DFT results

[PBEsol] ilmenite CoMnO3, ε_biax = -0.8% in the (0001) plane (remark: not the ground state): density of states within about 0.2 eV of the Fermi energy = 0.811 states/eV per atom, DOS spin polarization near EF = -46.06 %, largest local magnetic moment (spin contribution) = 2.726 μB, E_strain = 1.337 meV per atom, average in-plane stress (σxx + σyy)/2 (tensile > 0) = -2.490 GPa
[r2SCAN] anatase-type ZrO2 (remark: doubtful: it includes the strain energy of another functional's geometry): enthalpy of formation = -3.8 eV atom⁻¹ [measured: ZrO2 (phase not stated): formation enthalpy -1101 kJ/mol (298 K)]
[r2SCAN] β-Mg3As2 (P-3m1): enthalpy of formation = -0.8 eV atom⁻¹ [measured: Mg3As2 (phase not stated): formation enthalpy -88.8 kcal/mol (298 K)]
[PBE] GaB3P2Sb2 (R3m): cell volume per atom = 17 A^3/atom
[PBE] CoNiGe2 (#4), keeping the CoPdGe2 lattice: density of states within about 0.2 eV of the Fermi energy = 0.548 states/eV per atom
[revPBE] VCrCl6, 2D form: WF = 5.8 eV
[r2SCAN] TaNbCN (#174), ε_biax = +0.75% in the (11-20) plane: density of states within about 0.4 eV of the Fermi energy = 0.328 states/eV per atom
[r2SCAN] HfGeO4 (#115): cell volume per atom = 10 A^3/atom [measured: HfGeO4 (I41/a): volume 10.34 Å³/atom (diffraction)]
[r2SCAN] Ga5Sc3N8 (P3m1): enthalpy of formation = -1.0 eV atom⁻¹
[r2SCAN] Ca2NBr (#166), ε_biax = +0.75% in the (0001) plane: calculated direct gap Eg,dir = 2.784 eV
[r2SCAN] W2Ta3 (Fmmm), -2% uniaxial strain along [100]: cell volume per atom = 17 A^3/atom
[optB88-vdW] Sn4S2TeSe (#6), keeping the Ge4S2TeSe lattice: DOS(EF) = 0.034 states/eV per atom